At the MACE-MPA-0 (machine-learned potential) level, cubic LiLuNiSi [F-43m] shows a compression modulus of 120 GPa.
At the PBEsol level, rhombohedral Ca2Ni6SnC [R-3m] (+2.4% biaxial strain in the (0001) plane) shows a volume of 15.1 Å³ per atom.
According to r2SCAN, orthorhombic AgH2OCl [Pmma] (+2% biaxial strain in the (001) plane) has an optical transition energy (median) of 9.220 eV, an elastic strain energy of 0.778 meV per atom and an average in-plane normal stress (+ tensile, − compressive) of 0.536 GPa.
When LiInTe2 (I-42d) is measured, the band gap is 1.46 eV (chalcopyrite). According to PBEsol0, chalcopyrite lithium indium telluride has a calculated band gap of 2.77 eV.
At the PBEsol level, orthorhombic Mn2IrCo2PdGa2 [Pmmm] shows a volume of 12.7 Å³ per atom.
According to AM05, MnGe [P6/mmm] (spins ferromagnetic) (remark: doubtful: it includes the strain energy of another functional's geometry) has a heat of formation of -0.16 eV per atom.
According to PET-OMat-S (machine-learned potential), monoclinic NaTlIn2Cl4 [P2/m] has a volume of 31.5 Å³ per atom.
According to PBEsol, tetragonal Mn4Se2STe [I-42m] (on the lattice of Zn4Se2STe) has a magnetization M of 2.25 Bohr magnetons per atom.
Experimentally, Ba2LaRuO6 (P-1) has an ordered moment of 1.96 μB (powder, for Ru, neutron diffraction). According to MGGAC, Ba2LaRuO6 [R-3] has a max. atomic spin moment ms of 2.240 μ_B.
At the r2SCAN level, Ti6CoPd [I4/mmm] shows a N(E) within ~0.2 eV of EF of 1.137 states/eV per atom, a modulus of rigidity (Hill average) of 60.21 GPa, a VRH-averaged elastic modulus E of 158.0 GPa, an elastic tensor component C11 of 215.0 GPa, an elastic tensor component C12 of 108.3 GPa and an elastic tensor component C13 of 112.0 GPa.
According to PBEsol, cubic RbVBr6 [F-43m] (+1.5% uniaxial strain along [001]) has a volume of 33.0 Å³ per atom.
According to PET-MAD-S 1.6 (machine-learned potential), rhombohedral Cd3Hg2SSe4 [R3m] has a volume of 28.5 Å³ per atom.